| Formula | Space group | Case | Method | Volume [Å³ per atom] | measured |
|---|---|---|---|---|---|
| InPd2Li | Fm-3m | - | WC | 15 | - |
| HP1-SiS2 | P21/c | -3.6% uniaxial strain along [001] | vdW-DF-C09 | 22 | unstrained SiS2 (I-42d): volume = 21.34 Å³/atom (diffraction) |